## ferric titanate (Fe$_2$TiO$_5$) [Cmc2$_1$, orthorhombic]
DFT-PBE results
volume: 11.7 Å³/atom
experiment: Fe2TiO5 (C2/c): volume = 10.43 Å³/atom (diffraction)

## CsKCa$_2$P$_2$ [Pmmm, orthorhombic]
DFT-PBEsol results
volume: 34.8 Å³/atom

## IrCuAl$_2$ [P6$_3$mc, hexagonal], +1.2% uniaxial strain along [1-100]
SevenNet-0 (machine-learned potential) results
volume: 14.7 Å³/atom

## HfWO$_5$ [I4mm, tetragonal]
PET-OMAD-S (machine-learned potential) results
volume: 19.2 Å³/atom

## akimotoite (magnesium metasilicate) [R$\bar{3}$, rhombohedral], -3% biaxial strain in the (0001) plane
DFT-PBE results
volume: 8.6 Å³/atom
experiment: unstrained MgSiO3 (R-3): volume = 8.75 Å³/atom (diffraction)

## W$_2$GeSi$_3$ [Amm2, orthorhombic], +1.5% biaxial strain in the (100) plane
DFT-PBEsol results
volume: 14.1 Å³/atom

## B2 CoFe [Pm-3m]
AM05 results
volume: 10.9 Å³/atom
experiment: volume = 11.66 Å³/atom (diffraction)

## α-sodium cobalt oxide, -4.5% uniaxial strain along [0001]
DFT (LDA) results
volume: 8.7 Å³/atom

## YInO$_2$Se [P2/m, monoclinic], at 10 GPa
MACE-MPA-0 (machine-learned potential) results
volume: 17.6 Å³/atom

## tungsten trioxide (WO$_3$) [P$\bar{4}$2$_1$m, tetragonal], at 8 GPa
DFT-PBEsol results
volume: 13.3 Å³/atom
experiment: WO3 (P21/c) at ambient pressure: volume = 13.24 Å³/atom (diffraction)

## GaAlN2 [P3m1], P3m1 order with 50% unlike pairs
PET-MAD-S 1.6 (machine-learned potential) results
volume: 10.9 Å³/atom

## yttrium orthoaluminate (YAlO$_3$) [Imma, orthorhombic]
DFT (r2SCAN) results
volume: 10.1 Å³/atom
experiment: YAlO3 (P63/mmc): volume = 12.34 Å³/atom (diffraction)

## InGa$_3$P$_3$Sb [Pmm2, orthorhombic], +2.4% uniaxial strain along [100]
PET-OMat-S (machine-learned potential) results
volume: 24.4 Å³/atom

## ScGaN$_2$ [P4/mmm, tetragonal]
DFT (r2SCAN) results
volume: 10.6 Å³/atom

## LaAlPAs [P3m1]
DFT-PBEsol results
volume: 27.9 Å³/atom

## NaLiTaNbO6 [R3]
DFT-PBE results
volume: 11.7 Å³/atom

## bismuth monotelluride (BiTe) [R$\bar{3}$m, rhombohedral]
GFN1-xTB (tight binding) results
remark: doubtful: it relaxed to a cell whose proportions differ from the given one's by over 8%
volume: 29.0 Å³/atom
experiment: BiTe (P-3m1): volume = 33.89 Å³/atom (diffraction)

## wurtzite boron phosphide [P6$_3$mc, hexagonal], -1% biaxial strain in the (0001) plane
PET-OMat-S+D3(BJ) (machine-learned potential) results
volume: 11.2 Å³/atom
experiment: unstrained BP (F-43m): volume = 11.77 Å³/atom (diffraction)

## Ga2Al3BN6 [Cm]
DFT-PBEsol results
volume: 9.9 Å³/atom

## CaCdF$_4$ [R$\bar{3}$m, rhombohedral], +1.5% biaxial strain in the (10-10) plane
DFT (LDA) results
volume: 12.6 Å³/atom

## RuCo$_2$Ni$_2$Si$_{10}$ [R3m, rhombohedral], +3.6% biaxial strain in the (0001) plane
DFT-PBEsol results
volume: 13.7 Å³/atom

## CdZn5S3Se3 [Cm], -0.5% biaxial strain in the (001) plane
SevenNet-0 (machine-learned potential) results
volume: 22.8 Å³/atom

## Na$_2$BiSbO$_4$ [C2, monoclinic], C2 order with 67% unlike pairs
DFT-PBE results
volume: 16.2 Å³/atom

## In3AlO6 [R3], -1.2% biaxial strain in the (10-10) plane
MACE-MPA-0 (machine-learned potential) results
volume: 11.7 Å³/atom

## Cs$_3$Rb [Fm$\bar{3}$m, cubic]
DFT-PBE results
volume: 108.3 Å³/atom

## RuCo$_2$NiSi$_8$ [R3m, rhombohedral]
GFN1-xTB (tight binding) results
volume: 14.6 Å³/atom

## Sr$_2$InVO$_6$ [Fm$\bar{3}$m, cubic]
DFT-PBEsol results
volume: 12.6 Å³/atom

## Ca$_3$Hf$_3$Cd$_2$C$_2$ [P$\bar{4}$m2, tetragonal]
CHGNet 0.3.0 (machine-learned potential) results
volume: 21.2 Å³/atom

## Bi$_3$Sb [R3m, rhombohedral], +0.5% biaxial strain in the (0001) plane
DFT-PBEsol results
volume: 33.5 Å³/atom

## ZrRu$_3$C [Pm$\bar{3}$m, cubic], at 6 GPa
PBE+rVV10L results
volume: 13.3 Å³/atom

## SnMnBO4 [Pnma]
PBE+U results
volume: 13.2 Å³/atom

## PbCdSe$_2$ [R$\bar{3}$m, rhombohedral], at 1 GPa
MACE-MPA-0 (machine-learned potential) results
volume: 26.1 Å³/atom